Q: What does HSE06+D3(BJ)-ATM give for the (001) surface of W2MoSi6 (space group C222) (13.2 Å film)?
A: The computed energy band gap is 0.00 eV.

Task: estimate the DFT (r2SCAN) result for LuScTa2O8 (space group #8).
Answer: computed energy band gap 4.15 eV

Task: estimate the DFT (LDA) result for In2SeS (space group R3m).
Answer: computed energy band gap 0.37 eV

Q: What does r2SCAN+D3(BJ) give for α-SnO (space group P4/nmm) (remark: doubtful: so small a gap may close between the k-points)?
A: The computed energy band gap is 0.07 eV.
As measured, it has a band gap of 0.7 eV (indirect, approximate).

Task: estimate the DFT-PBE result for Cu3NbSeS3 (space group #160).
Answer: computed energy band gap 1.56 eV

Q: What does DFT (LDA) give for the (11-20) Pb2CGe surface (space group #160) (9.9 Å thick)?
A: The computed energy band gap is 0.00 eV.

Task: estimate the WC result for the (11-20) TiRh surface (space group #187) (8.6 Å thick).
Answer: computed energy band gap 0.00 eV
In experiments on bulk TiRh (phase not stated), the band gap is 0 eV (a metal, no gap).

Q: What does DFT-PBEsol give for the (11-20) Nb2SC MAX phase surface (space group #194) (4.9 Å thick)?
A: The computed energy band gap is 0.00 eV.
Experimentally, bulk Nb2SC (P63/mmc) has a band gap of 0 eV (a metal, no gap).

Q: What does DFT (r2SCAN) give for ordered Hf0.5Zr0.5Br4 (space group #3)?
A: The computed energy band gap is 3.13 eV.

Q: What does DFT (LDA) give for the (0001) phenacite-type Ge3N4 surface (7.7 Å thick)?
A: The computed energy band gap is 0.70 eV.

Task: estimate the DFT-PBE result for Ta2TiNbB4 (space group #10).
Answer: computed energy band gap 0.00 eV

Q: What does DFT (r2SCAN) give for the (10-10) NaLaTe2 surface (space group #166) (5.3 Å thick)?
A: The computed energy band gap is 0.87 eV.

Q: What does DFT-PBE give for the (11-20) 6R-CaSi2 surface (space group #166) (7.8 Å thick)?
A: The computed energy band gap is 0.00 eV.
Experiment gives bulk CaSi2 (6-layer polytype, R-3m) a band gap of 0 eV (metallic, no gap).

Task: estimate the DFT-PBEsol result for In3YN4 (space group #11).
Answer: computed energy band gap 0.61 eV

Task: estimate the HSE06@PBE result for ordered YIn0.5Ga4.5N6 (space group #1).
Answer: computed energy band gap 2.42 eV

Task: estimate the HSE03 result for ordered ZnS0.5Te0.5 (space group #156).
Answer: computed energy band gap 1.09 eV
As measured, ZnS0.5Te0.5 (alloy) has a band gap of 2.36 eV.